Computed values

1. ordered Rb<sub>0.5</sub>K<sub>0.5</sub>PF<sub>4</sub> [C2], on the lattice of RbKAs2F8: r²SCAN+D3(BJ) calculated E<sub>g</sub> 5.11 eV
2. Cu2CdGeSe3Te [Cm], -0.5% uniaxial strain along [010]: r2SCAN energy relative to the unstrained structure 0.127 meV per atom, uniaxial stress (tension positive) -0.334 GPa
3. Co<sub>4</sub>Al<sub>3</sub>Ge [P4/mmm], -3% biaxial strain in the (001) plane: PBEsol (remark: without LO-TO splitting) ω<sub>max</sub>(Γ) 395 cm^-1
4. 1T-SiTe2 [P-3m1], on the lattice of AsTe2: r²SCAN+SOC (remark: doubtful) mean carrier speed at the Fermi energy 6.853 10⁵ m/s
5. Si5C4Ge [I-4]: LMBJ calculated E<sub>g</sub> 1.61 eV
6. ordered BCl<sub>1.5</sub>I<sub>1.5</sub> [P-6]: optPBE-vdW lowest ω<sub>opt</sub>(Γ) (< 0 if imaginary) 30.25 cm^-1
7. HfVAl<sub>2</sub> [P4/mmm]: HSE06 D(E) averaged from about 0.2 eV below to about 0.2 eV above E<sub>F</sub> 0.516 states/eV per atom, mean carrier speed at the Fermi energy 4.016 10⁵ m/s, shear modulus (VRH average) 79.15 GPa, isotropic Young's modulus in the Voigt–Reuss–Hill (VRH) scheme 197.4 GPa, elastic stiffness constant C<sub>11</sub> 260.7 GPa, elastic stiffness constant C<sub>12</sub> 53.40 GPa
8. ordered Hg<sub>0.25</sub>Cd<sub>0.75</sub>S<sub>0.5</sub>Se<sub>0.5</sub> [Pmm2]: MACE-MPA-0 (machine-learned potential) (remark: without LO-TO splitting) ω<sub>max</sub>(Γ) 251 cm^-1
9. In4SSe [C2/m]: HSE06 mean atomic volume 26.9 Å3/atom
10. MgScGa<sub>2</sub> [P4/mmm]: r²SCAN+D3(BJ)-ATM (remark: doubtful) mean carrier speed at the Fermi energy 8.312 10⁵ m/s
11. Cs<sub>2</sub>SiCl<sub>5</sub>Br [I4mm]: PBEsol calculated E<sub>g</sub> 2.81 eV
12. ordered ScMg<sub>0.25</sub>Zn<sub>0.75</sub>Sn [Imm2]: r2SCAN calculated density 5.937 g/cm³, mean nearest-neighbor separation 2.802 angstrom, cell parameter a 4.615 angstrom, b 13.10 angstrom, length of lattice vector c 8.100 angstrom, ⟨d⟩ from the Mg site to its 3 NNs 2.722 angstrom
13. ordered SnS<sub>0.8</sub>Te<sub>0.2</sub> [R-3m], on the lattice of Pb5S4Te: PBEsol calculated E<sub>g</sub> 0.00 eV
14. BeZn<sub>3</sub>S<sub>4</sub> [I-42m]: SG4 static k value 8.7
15. MgZnPtO<sub>4</sub> [Imma]: r2SCAN hole effective mass m<sub>h</sub>* harmonically averaged over directions 1.713 m_0
16. Cu2Al [P-3m1]: r2SCAN cell parameter a 4.115 angstrom, length of lattice vector c 5.044 angstrom, calculated density 6.916 g/cm³, mean nearest-neighbor separation 2.493 angstrom
17. TaMo2 [Cmmm]: HSE06 (remark: doubtful: it includes the strain energy of another functional's geometry) formation energy -0.17 eV per atom
18. Li2Ga [Cmcm]: PET-MAD-S 1.6 (machine-learned potential) mean atomic volume 15.3 Å3/atom [measured: volume = 15.83 Å³/atom (diffraction)]
19. ordered Mg<sub>0.5</sub>Hg<sub>0.5</sub>GeAs<sub>2</sub> [I-4]: AM05 formation energy -0.10 eV per atom
20. FeCo<sub>3</sub>Pt<sub>2</sub> [P2/m]: PBEsol ⟨d⟩ from the Pt site to its 12 NNs 2.614 angstrom
21. Eu<sub>2</sub>FeH<sub>6</sub> [Fm-3m], +1% biaxial strain in the (001) plane: r2SCAN (remark: without LO-TO splitting) ω<sub>max</sub>(Γ) 1614 cm^-1
22. Hf<sub>4</sub>Ge<sub>3</sub>C [Pm-3m]: MGGAC D(E) averaged from about 0.4 eV below to about 0.4 eV above E<sub>F</sub> 0.181 states/eV per atom
23. Pd<sub>2</sub>PtIn<sub>3</sub> [P-3m1]: BEEF-vdW D(E) averaged from about 0.2 eV below to about 0.2 eV above E<sub>F</sub> 0.400 states/eV per atom
24. Rb3BiSe4 [I-43m]: PET-OMAD-S (machine-learned potential) (remark: without LO-TO splitting) ω<sub>max</sub>(Γ) 197 cm^-1
25. WPd2 [Immm]: r²SCAN+rVV10 mean atomic volume 14.7 Å3/atom
26. Mg3GeO [Pm-3m]: HSE06 (remark: without LO-TO splitting) ω<sub>max</sub>(Γ) 422 cm^-1
27. TiAu<sub>5</sub> [Cmmm], at 20 GPa: r2SCAN cell parameter a 4.045 angstrom, b 12.03 angstrom, length of lattice vector c 3.859 angstrom, calculated density 18.26 g/cm³, mean nearest-neighbor separation 2.750 angstrom, minimum distance from Ti to its nearest neighbors 2.747 angstrom
28. Sr<sub>3</sub>HgF<sub>8</sub> [Pm-3m]: PBEsol formation energy -3.32 eV per atom
29. Cd3ZnSeTe3 [Cm]: MACE-MPA-0 (machine-learned potential) (remark: without LO-TO splitting) ω<sub>max</sub>(Γ) 168 cm^-1
30. Sc<sub>2</sub>RuIr [P4/mmm]: r²SCAN+SOC mean atomic volume 16.4 Å3/atom
31. Mg5STe4 [R3m]: PBEsol+U calculated E<sub>g</sub> (direct) 1.800 eV
32. CaLaCoGa [F-43m]: PBEsol (remark: not the ground state) D(E) averaged from about 0.2 eV below to about 0.2 eV above E<sub>F</sub> 0.897 states/eV per atom, mean carrier speed at the Fermi energy 3.458 10⁵ m/s, spin polarization near the Fermi level -9.75 %, shear modulus (VRH average) 18.98 GPa, isotropic Young's modulus in the Voigt–Reuss–Hill (VRH) scheme 50.48 GPa, elastic stiffness constant C<sub>11</sub> 69.29 GPa